compound & space group & system & experimental value & theory & remark & electronic contribution to the dielectric constant \\
\hline
CsCl-type CsI & - & - & electronic permittivity 3 (table mostly at 300 K) & r²SCAN+D3 & - & 3.16 \\
wurtzite BeO & - & on the r2SCAN+rVV10 structure & electronic permittivity 2.95 (square of refractive index) & r²SCAN & - & 2.95 \\
GdAlO3 perovskite & - & on the r2SCAN+D3 structure & - & HSE & on the structure from r²SCAN+D3 & 3.93 \\
alpha-Li3BO3 & - & - & - & revPBE+D3 & - & 2.65 \\
parascandolaite (KMgF3) & - & on the r2SCAN structure & electronic permittivity 1.85 (single crystal, infrared reflectivity at room temperature) & r²SCAN with independent particles and r²SCAN's gap & - & 2.06 \\
herzenbergite (SnS) & - & - & electronic permittivity 14 (single crystal, along c, 300 K, oscillator fit to polarised far-infrared reflectivity) & r²SCANh & - & 10.3 \\
brown phase BaNd2CuO5 & - & - & - & RPBE & - & 5.56 \\
BaMnO3 & P6_3mc & on the r2SCAN+U structure & - & r²SCAN+U with independent particles and r²SCAN+U's gap & - & 5.31 \\